crystal	observed	theory	Fe spin moment [Bohr magnetons]	Mo spin moment [Bohr magnetons]
kamiokite (Fe₂Mo₃O₈)	ordered moment = 4.61 μB (hexagonal polar, for Fe, 1.7 K, neutron powder diffraction)	r2SCAN+rVV10	3.52	0.08